First-principles data

Q: What does hybrid DFT (HSE06) give for SiB$_{4}$CP$_{4}$ (R3m, #160)?
A: The calculated least direct gap is 3.40 eV.

Q: What does Boltzmann equation in PET-MAD, on a structure that the potential relaxed and DFT didn't give for B4 MgS (temperature: 300, grain: 20)?
A: The mean lattice thermal conductivity in grains of 20 nm at 300 K by the Boltzmann equation in a learned potential is 9.85 W/(m K).

Q: What does DFT (r2SCAN) give for ordered Zr$_{0.25}$Ti$_{0.75}$B$_{2}$ (P6/mmm, #191)?
A: The volume is 9 Å³/atom.

Q: What does r²SCAN+rVV10 give for MgP$_{4}$ (C2/c, #15)?
A: The volume is 19 Å³/atom.
Experiment gives MgP4 (P21/c) a volume of 19.46 Å³/atom (diffraction).

Task: estimate the r²SCANh result for rhombohedral perovskite NbKO$_{3}$.
Answer: volume 13 Å³/atom
Measurements on NbKO3 (P4mm) find a volume of 12.98 Å³/atom (diffraction).

Task: estimate the r²SCAN+rVV10 result for SiPF$_{7}$ (P1, #1).
Answer: volume 15 Å³/atom

Task: estimate the DFT (r2SCAN) result for MgLa$_{2}$O$_{4}$ (Pbcm, #57).
Answer: shear modulus 64 GPa and Young's modulus 161 GPa

Task: estimate the HSE06+D3 result for SnRaSeS$_{2}$ (Pnma, #62).
Answer: volume 25 Å³/atom

Task: estimate the DFT (r2SCAN) result for ZrHfCaN$_{3}$ (P3m1, #156).
Answer: volume 13 Å³/atom

Task: estimate the r²SCAN, from the optical spectrum result for GaLa$_{4}$Te$_{3}$ (P2/c, #13).
Answer: plasma energy of the free electrons 2.51 eV

Q: What does DFT (r2SCAN) give for YHS (P6$_{3}$/mmc, #194) (carriers: holes, per-atom: 0.1)?
A: The superconducting temperature with 0.1 holes per atom in r2SCAN is 6.9 K, the superconducting temperature by anisotropic theory with 0.1 holes per atom in r2SCAN is 5.5 K, the electron-phonon coupling λ with 0.1 holes per atom in r2SCAN is 0.70 and the logarithmic mean energy of the phonons that couple with 0.1 holes per atom in r2SCAN is 19.8 meV.

Q: What does r²SCANh give for Na$_{3}$Ca$_{4}$N$_{9}$F$_{8}$ (C2/m, #12)?
A: The electronic permittivity is 2.19, the lowest optical vibration at Γ is 40 cm⁻¹ and the highest vibration at Γ, with the longitudinal shift is 2269 cm⁻¹.